compound	space group	system	measured	functional	remark	result
Hf3WO8	P-4m2	-	-	DFT-LDA	-	theoretical Eg 0.00 eV
orthorhombic In2Ga3As2Bi3	Imm2	-0.75% (001) biaxial strain	-	r²SCAN	-	lattice parameter along the a axis 4.371 Å; unit cell dimension b 4.382 Å; lattice parameter c 31.63 Å; mass density 6.665 g/cm^3; mean nearest-neighbour distance 2.659 Å; shortest In nearest-neighbour distance 2.665 Å
hexagonal GdRhGa	P-62m	-	-	MACE-MPA-0 (machine-learned potential)	without LO-TO splitting	highest optical phonon frequency at Γ 172 cm⁻¹
rhombohedral CsFeF6	R-3	-	-	HSE	-	hole conductivity effective mass (directional harmonic mean) 5.804 mₑ; highest spin moment of any atom 2.761 Bohr magnetons
trigonal MgPbSnTe3	P3m1	ε_[0001] = -1.5%, uniaxial	-	GGA-PBEsol	-	volume 30.1 A^3/atom
orthorhombic Sc3CuO	Cmcm	at a pressure of 1.5 GPa	-	GGA-PBEsol	-	volume 15.4 A^3/atom
monoclinic PdPtTi2	Pm	-	-	GGA-PBEsol	-	mean Pt-site bond distance (CN = 12) 2.773 Å
rhombohedral ordered Mg0.8Hg0.2Se	R-3m	-	-	vdW-DF3-opt1	doubtful: it includes the strain energy of another functional's geometry	formation energy from the elements -1.06 eV per atom
monoclinic Rh6Pt	C2/m	-	-	GGA-PBEsol	-	Debye temperature from elastic wave velocities 473.3 K
Cr2Ru3Rh3Hg4	Pmmm	-	-	GGA-PBEsol	-	volume 15.2 A^3/atom
cubic potassium manganese chloride	-	-	-	DFT-LDA	-	net spin moment 0.00 Bohr magnetons per atom
monoclinic Ag2CdSiS2Se2	C2	-	-	AM05	-	theoretical Eg 0.65 eV
SnGeO4	Cmmm	+2.4% biaxial strain in the (100) plane, other dimensions held	-	CHGNet 0.3.0+D3(BJ) (machine-learned potential)	-	strain energy per atom 16.21 meV per atom; direction-averaged in-plane stress σip (positive for tension) 9.501 GPa
trigonal Pd3Ga2	P-3m1	-	-	RPA@r2SCAN	-	formation energy from the elements -0.54 eV per atom
cubic TaCoCu4	F-43m	-	-	MACE-MPA-0 (machine-learned potential)	-	K0 194 GPa
triclinic C50H56F4N4S2	P-1	-	-	rVV10	-	theoretical smallest valence-to-conduction band gap at the same k-point 0.416 eV
orthorhombic Zr2TiGe6	C222	-	-	HSE	-	theoretical Eg 0.00 eV
orthorhombic Th4N2Sb2SO	C222	-	-	v2-sregTM	-	hole conductivity effective mass (directional harmonic mean) 0.280 mₑ; 50th-percentile optical transition energy 2.733 eV
tetragonal CaWMnP2	I-4m2	ε_[100] = +1%, uniaxial	-	r²SCAN	-	net spin moment 0.60 Bohr magnetons per atom
Cs4In4As3P	P1	-	-	r²SCAN	doubtful	average electron effective mass 0.29 mₑ
hexagonal YRu3AlSn	P63/mmc	+3.6% (0001) biaxial strain, out-of-plane dimension fixed	-	r²SCAN	-	mean nearest-neighbour distance 2.739 Å; shortest Y nearest-neighbour distance 3.339 Å; maximum first-shell Y–neighbour separation r_max 3.526 Å
NbW7	P4/mmm	-	-	r²SCAN	-	mass density 17.72 g/cm^3; mean nearest-neighbour distance 2.755 Å; lattice parameter along the a axis 4.505 Å; lattice parameter c 6.370 Å; mean Nb-site bond distance (CN = 8) 2.766 Å
triclinic C8H28F6N2O4V2	P-1	at a pressure of 2 GPa	-	r2SCAN+D3(BJ)	without LO-TO splitting	highest optical phonon frequency at Γ 3330 cm⁻¹
tetragonal iron(II) oxide	I4/mmm	-	FeO (R-3m): volume 10.04 Å³/atom (12 K, diffraction)	GGA-PBEsol	not the ground state	volume 9.7 A^3/atom
trigonal Hf2NiCu3AlGa	P3m1	at a pressure of 7.5 GPa	-	vdW-DF3-opt2	-	volume 14.0 A^3/atom
LaFeSe3	Pnma	no spin	-	BEEF-vdW	-	electronic DOS in a window of about ±0.4 eV centered on the Fermi energy 1.173 states/eV per atom
trigonal PbZnS2O8	P-3	cell parameters taken from BaZnS2O8	-	HSE	-	theoretical smallest valence-to-conduction band gap at the same k-point 5.979 eV; hole conductivity effective mass (directional harmonic mean) 2.119 mₑ
rhombohedral TiW2Mo4Al	R3m	R3m-ordered, unlike-pair fraction 50%	-	r²SCAN	-	mass density 10.97 g/cm^3; mean nearest-neighbour distance 2.696 Å
tetragonal ordered SrRhGe0.5Si0.5	P4mm	-3% (001) biaxial strain, out-of-plane dimension fixed	-	r²SCAN	doubtful	strain energy per atom 24.77 meV per atom
RhNiTi2Al4	Imm2	-	-	GGA-PBEsol	-	lowest zone-center optical phonon frequency (negative if imaginary) 91.52 cm⁻¹
orthorhombic CaSnBi2O8	Cmmm	-	-	r²SCAN	-	lattice parameter along the a axis 6.805 Å; unit cell dimension b 7.135 Å; lattice parameter c 6.751 Å; mass density 7.139 g/cm^3; mean nearest-neighbour distance 2.099 Å
triclinic C4H10Br2CuN10	P-1	at a pressure of 2 GPa	-	r2SCAN+rVV10	doubtful	average electron effective mass 5.14 mₑ